First-principles data

At the AM05 level, β-NaFeO2-type MgN2Si (+1.6% (001) biaxial strain) shows a calculated bandgap of 3.93 eV. Measurements on unstrained MgN2Si (Pna21) find a band gap of 5.6 eV (X-ray emission and absorption). According to TM, Fe3Ga (Immm) (uniaxial strain ∥ [010]: +2%) has an average DOS within approximately ±0.2 eV of the Fermi level of 0.532 states/eV per atom, a mean Fermi speed of 4.049 10⁵ m/s, a spin polarisation near the Fermi level of -18.98 % and a largest single-site spin moment (m_max) of 2.428 μB. In experiments on unstrained Fe3Ga (Fm-3m), the ordered moment is 2.18 μB (for Fe, 298 K, site D). At the DFT-HSE06 level, SbTeZn (Pmn21) shows an average DOS within approximately ±0.2 eV of the Fermi level of 0.321 states/eV per atom. According to rev-vdW-DF2, AlRu2Si (Fm-3m) has an average DOS within approximately ±0.2 eV of the Fermi level of 0.446 states/eV per atom and a mean Fermi speed of 5.986 10⁵ m/s. According to SevenNet-l3i5 (machine-learned potential), Hg2OTe (I-42d) (remark: doubtful: it relaxed to a cell whose proportions differ from the given one's by over 8%) has an elastic constant C44 of 6.69 GPa, a ν_VRH of 0.456, a vL (polycrystal) of 2.776 km/s, a polycrystalline shear wave velocity of 0.786 km/s and a Debye temperature derived from elastic moduli of 90.63 K. At the DFT-HSE06 level, SrPt2GaAl (I-4m2) shows a bulk modulus of 94 GPa. According to DFT-PBEsol, AgAlAuInS2Se2 (C2) (remark: doubtful: the cell and its end members may not have kept one structure) has an enthalpy of mixing ΔH_mix from the C2 end members Au2InAlS2Se2 and Ag2InAlS2Se2 of 4.103 meV per atom. At the DFT-r2SCAN level, epsilon-Cu3Sn (Pmmn) shows an a-axis length of 4.280 Å, a b-axis length of 5.477 Å, a cell length c of 4.788 Å, a density ρ of 9.153 g/cm3 and an average nearest-neighbor distance of 2.609 Å. Experiment gives it a = 4.32, b = 5.49, c = 4.74 Å (diffraction, on the paper's own axes) and a density of 8.9 g/cm³ (orthorhombic Cu3Ti type). According to mBEEF, Ag5Zn (P-6m2) has an average DOS within approximately ±0.2 eV of the Fermi level of 0.283 states/eV per atom. At the PET-OMat-S (machine-learned potential) level, AlAsO4 (P3121) (-0.75% (0001) biaxial strain) shows a strain energy of 0.316 meV per atom and an average in-plane normal stress (+ tensile, − compressive) of -0.465 GPa. According to MS0, MoSe2Te2Ti (P2/m) (constrained to the HfTiSe2Te2 lattice) has an average DOS within approximately ±0.2 eV of the Fermi level of 0.348 states/eV per atom, a spin polarisation near the Fermi level of 66.71 % and a largest single-site spin moment (m_max) of 2.015 μB. At the DFT-r2SCAN level, CrF6Pb (R-3m) (remark: without LO-TO splitting) shows a maximum zone-center phonon frequency (no LO-TO splitting) of 623 cm-1. According to DFT-PBEsol, Br4I2Rb2Te (C2/m) has an electron effective mass of 0.40 m0. At the DFT-PBEsol level, MoN6Nb5 (P-6m2) shows a lowest q = 0 optical phonon frequency ν_opt (minus sign if imaginary) of 84.72 cm-1, a phonon contribution to the basal-plane electrical resistivity at 300 K of 22.51 micro-ohm cm, a phonon contribution to the c-axis resistivity at 300 K of 81.16 micro-ohm cm, a dimensionless electron–phonon coupling λel-ph of 0.323 and an electron mean free path at 300 K of 7.929 nm. According to DFT-PBEsol, Ge2NbTaZr2 (Immm) (+1.5% (001) biaxial strain) has a calculated bandgap of 0.00 eV. At the DFT (LDA) level, CsNO3 (Pmmn) (+2% biaxial strain in the (100) plane) shows a calculated direct band gap of 3.054 eV. According to r2SCAN+rVV10, CoNbPtSi2 (I-4m2) has an average DOS within approximately ±0.2 eV of the Fermi level of 0.727 states/eV per atom. According to DFT-HSE06, PtTe5 (P2/m) ([010], [100] shear strain component = +2.25%) has a calculated bandgap of 0.00 eV. According to DFT-r2SCAN, In2LuN4Sc (Cmmm) has an electron effective mass of 0.10 m0. At the DFT-r2SCAN level, Na2SSe3SnZr (Pm) shows an average distance d_avg from Se to the 6 nearest atoms of 2.914 Å and an average distance d_avg from S to the 6 nearest atoms of 2.868 Å. According to r2SCAN+D3(BJ), bcc F6Se (Im-3m) (remark: doubtful: two programs disagree under rev-vdW-DF2) has a volume per atom of 15.0 A^3/atom. According to PBEsol on HSE06 bands with spin–orbit coupling, Al2GeMgN4 (I-42m) (+3% (100) biaxial strain) has an electron mobility averaged over all directions at 300 K of 911.8 cm² V⁻¹ s⁻¹, an electron mobility μn (avg. in strained plane, T = 300 K) of 896.2 cm² V⁻¹ s⁻¹, an electron mobility perpendicular to the strained plane at 300 K of 943.1 cm² V⁻¹ s⁻¹, an orientation-averaged mobility of holes at 300 K of 60.64 cm² V⁻¹ s⁻¹, an in-plane averaged hole mobility μh (strained plane, T = 300 K) of 39.04 cm² V⁻¹ s⁻¹ and a component of the hole mobility tensor normal to the strained plane at 300 K of 103.8 cm² V⁻¹ s⁻¹. According to PBEsol+SOC, NiCu5 (P2/m) has an average DOS within approximately ±0.2 eV of the Fermi level of 0.435 states/eV per atom. At the DFT-PBEsol level, Be2HgS4Zn (P3m1) (remark: doubtful) shows a relative permittivity εr (electronic contribution, averaged over directions) of 6.645 and a static refractive index n(0) averaged over directions of 2.578. According to DFT-HSE06, TiW (Fd-3m) has an E_form of 0.03 eV/atom. According to DFT-PBEsol, Rb2HfBr4I2 (C2/m) (on the lattice of Rb2TiBr4I2) has an average nearest-neighbor distance of 2.856 Å and an average Hf-site bond length (6 nearest neighbors) of 2.668 Å. According to r2SCAN+D3(BJ), O6SrTe2 (R3) has a volume per atom of 14.9 A^3/atom. At the vdW-DF2 level, AlBiInSb (Pmm2) (-2.4% (010) biaxial strain) shows a volume per atom of 36.8 A^3/atom. According to DFT-r2SCAN, Zr4Mo4Al3Ga (Amm2) (+2.4% biaxial strain in the (001) plane, other dimensions held) has a lowest q = 0 optical phonon frequency ν_opt (minus sign if imaginary) of 36.69 cm-1. According to PET-OMat-S (machine-learned potential), AuGa6La (P4/mmm) has an elastic constant C44 of 40.43 GPa, a ν_VRH of 0.325, a vL (polycrystal) of 3.700 km/s, a polycrystalline shear wave velocity of 1.885 km/s and a Debye temperature derived from elastic moduli of 230.1 K. According to B3PW91, Ga5InSb6 (Pmm2) has a calculated bandgap of 0.76 eV. At the DFT-PBEsol level, Y2O3 (Pbcn) shows a static εr of 19.3. In the lab, Y2O3 (Ia-3) shows a static permittivity of 15 (approximate value).